Calculated properties

formula  space group  case  functional  remark  result  experiment
InAlP$_{2}$  P$\bar{4}$m2  -  GW (G0W0 from PBEsol)  -  computed E$_{g}$ (direct) 2.391 eV  Al0.5In0.5P (alloy, F-43m): smallest direct gap = 2.69 eV (film, 5 K)
LuIn$_{2}$Al  P4/mmm  -  GGA-PBEsol  -  wavenumber of the lowest-lying optical phonon at the Brillouin zone centre (negative if imaginary) 93.67 cm-1  -
TaSbO5  Pmmm  -  GGA-PBE  -  volume per atom 15 A^3/atom  -
Ir$_{3}$PdGeSi$_{3}$  Pm  -  DFT-LDA  -  density of states within about 0.2 eV of the Fermi energy 0.239 states/eV per atom  -
Co$_{2}$PdPtCu$_{4}$  P4mm  biaxially strained by +0.75% in the (001) plane  GGA-PBE  -  a 2.703 Å; lattice constant c 13.97 Å; ρ 10.95 g/cm3; avg. NN distance r$_{NN}$ 2.552 Å; d$_{min}$(Pt–first shell) 2.604 Å; longest center-to-vertex distance in the Pt coordination polyhedron 2.703 Å  -
wurtzite boron phosphide  -  -  GFN1-xTB (tight binding)  -  volume per atom 12 A^3/atom  BP (F-43m): volume = 11.77 Å³/atom (diffraction)
molybdenum ditelluride  -  free-standing 2D crystal, biaxial strain ε$_{∥}$ = +0.8%  WC  -  WF 4.6 eV  -
MgZnO$_{2}$  R$\bar{3}$m  -  r²SCAN  doubtful: it includes the strain energy of another functional's geometry  ΔE relative to Pc -2.16 meV/atom  -
ScNbMo2Fe2  Imm2  under uniaxial strain of -1% in the [010] direction  TPSS  -  density of states within about 0.2 eV of the Fermi energy 1.066 states/eV per atom  -
lutetium scandate  P3m1  -  GGA-PBEsol  -  wavenumber of the lowest-lying optical phonon at the Brillouin zone centre (negative if imaginary) 144.2 cm-1; average electronic part of the relative permittivity 4.921; zero-frequency electronic refractive index (directional average) 2.218; optical birefringence (extraordinary minus ordinary) -0.069  -
TiHfCN  R$\bar{3}$m  ε_[11$\bar{2}$0] = -1%, uniaxial  GGA-PBEsol  -  volume per atom 11 A^3/atom  -
BaTi2SnO6  Fm-3m  -  GGA-PBEsol  -  average electron effective mass 0.59 m0  -
MoW$_{3}$Se$_{8}$  -  free-standing 2D crystal, biaxial strain ε$_{∥}$ = +3%  Stillinger-Weber (force field)  -  elastic strain energy 24.88 meV/atom; mean in-plane stress (σ$_{xx}$ + σ$_{yy}$)/2 (negative in compression) 3.991 N/m  -
CoGaAl  F-43m  -  r²SCAN  -  volume per atom 15 A^3/atom  -
GeSiCSn  Cm  biaxially strained by +1.5% in the (001) plane  r²SCAN  -  a 13.70 Å; lattice constant b 3.171 Å; lattice constant c 7.125 Å; ρ 5.135 g/cm3; avg. NN distance r$_{NN}$ 2.094 Å; d$_{min}$(C–first shell) 1.801 Å  -
TaWB$_{4}$  P$\bar{6}$m2  -  GGA-PBE  -  heat of formation -0.5 eV/atom  -